Calculated properties

At the r²SCAN+rVV10 level, K (space group Im3̄m) shows a binding energy per atom relative to free atoms of 0.92 eV atom⁻¹. As measured, K (Im-3m) has a cohesive energy of 90 kJ/mol (0 K).
According to vdW-DF2, ScCu2 (space group I4/mmm) has a volume per atom of 16 A^3/atom.
At the vdW-DF2 level, GdAg₂ (space group I4/mmm) shows an a-axis lattice constant of 3.946 Å and a lattice constant c of 9.572 Å. When it is measured, a = 3.728, c = 9.296 Å (MoSi2 type, X-ray diffraction).
According to B3LYP, C15 GdFe₂ (space group Fd3̄m) has an a-axis lattice constant of 7.522 Å. As measured, it has a = 7.404 Å (MgCu2 type, X-ray diffraction).
At the r²SCAN+D4 level, orthorhombic ErFeO₃ (remark: in its own antiferromagnetic order; 4f moments left out) shows a magnetic moment of 0.0 μB per atom.
At the vdW-DF3-opt2 level, K₃Ta₂AsSe₁₁ (space group Cc) shows an a-axis lattice constant of 14.833 Å, a cell length b of 12.841 Å, a lattice constant c of 9.857 Å and a lattice angle β of 100.07 °.
According to LAK, LiF has an a-axis lattice constant of 3.995 Å. Experiment gives LiF (Fm-3m) a = 4.026 Å.
According to GGA-PBE, EuPO4 (space group P21/c) has an a-axis lattice constant of 6.436 Å, a cell length b of 7.008 Å, a lattice constant c of 8.145 Å and a lattice angle β of 125.87 °. Experimentally, it has b = 6.864 Å (powder X-ray diffraction, on the paper's own axes).
At the RPBE level, EuB₆ (space group Pm3̄m) shows a ΔH_f of -0.5 eV atom⁻¹.
At the r²SCAN+D4 level, Li₃NiCoMnO₆ (space group C2) shows a ΔH_f of -1.9 eV atom⁻¹.
At the BLYP level, Ir3Ge7-type Mo₃Sb₇ shows a volume per atom of 24 A^3/atom.
According to RPBE, CaCl2-type CaBr₂ has a volume per atom of 37 A^3/atom. Experimentally, it has a volume of 32.74 Å³/atom (diffraction).